Simulation summary

NaCoCl₃ (sodium cobalt chloride) [#36]
functional: DFT (PBEsol)
maximum spin magnetic moment on a single atom: 2.386 μ_B

WMo₂Se₂Te₄ [#156]
functional: SCAN
remark: doubtful: it includes the strain energy of another functional's geometry
ΔHf: -0.33 eV/atom

W-Co-Al compound W₃Co₂Al₃ [#189], -2.4% biaxial strain in the (11-20) plane
functional: EAM (force field)
remark: doubtful: the cells may differ in a second way, such as a distortion that only some of them made, so their differences needn't come from the stated change
strain-induced change in total energy: -58.24 meV per atom
mean in-plane stress (negative in compression): 3.824 GPa

Nb3Ru5Ni4 [Pmmm], -3% biaxial strain in the (100) plane, other dimensions held
functional: hybrid DFT (HSE06)
density of states within about 0.4 eV of the Fermi energy: 0.485 states/eV per atom
strain-induced change in total energy: 49.30 meV per atom
mean in-plane stress (negative in compression): -21.44 GPa

ordered Ga₀.₂Al₀.₈As₀.₂Sb₀.₈ [#44]
functional: evGW0@PBEsol
calculated bandgap: 1.35 eV

TaWGe (tantalum tungsten germanide) [#189]
functional: DFT (r2SCAN)
density of states within about 0.2 eV of the Fermi energy: 0.302 states/eV per atom

Ir-Ni compound IrNi₄ [#71]
functional: DFT (PBEsol)
average volume per atom: 11.2 A^3/atom

MgAu₂F₁₂ (magnesium gold fluoride) [#115], at 1.5 GPa
functional: PET-OMat-S+D3(BJ) (machine-learned potential)
average volume per atom: 14.8 A^3/atom

Nb₃Te₂ (niobium telluride) [#139], +1.5% uniaxial strain along [110], other dimensions held
functional: r2SCAN+D3(BJ)
density of states within about 0.2 eV of the Fermi energy: 0.480 states/eV per atom
strain-induced change in total energy: 3.235 meV per atom
applied uniaxial stress (σ > 0 for tension): 3.273 GPa

Fe-Co-Ga compound FeCo₅Ga₂ [#139], +2% uniaxial strain along [100]
functional: DFT (LDA)
density of states within about 0.2 eV of the Fermi energy: 1.066 states/eV per atom
spin polarisation of the electronic states near the Fermi level: -60.01 %
maximum spin magnetic moment on a single atom: 2.642 μ_B

ordered SnSe₀.₅Te₀.₅ [#8], +0.5% uniaxial strain along [100]
functional: rev-vdW-DF2
remark: doubtful: the gap is so narrow that the bands may be inverted
direction-averaged hole mass mh (harmonic mean): 0.133 m₀

MnAu14Sn [P4/mmm]
functional: BEEF-vdW
magnetic moment: 0.28 μ_B/atom

Y2ScZn6Al6 [Fmmm]
functional: r2SCAN+rVV10
average volume per atom: 17.6 A^3/atom

ZrTe₅ (zirconium telluride) [#63], +0.75% uniaxial strain along [001]
functional: revPBE0
calculated bandgap: 0.53 eV
expt.: unstrained ZrTe5 (orthorhombic Cmcm): band gap 0.01 eV (single crystal, 2 K, magneto-optical transmission)

Sn₂AlTaO₆ (tin aluminum tantalum oxide) [#148]
functional: rev-vdW-DF2
me*: 1.01 m₀

AgGaCl₃Br [#1]
functional: DFT (r2SCAN)
compression modulus: 8 GPa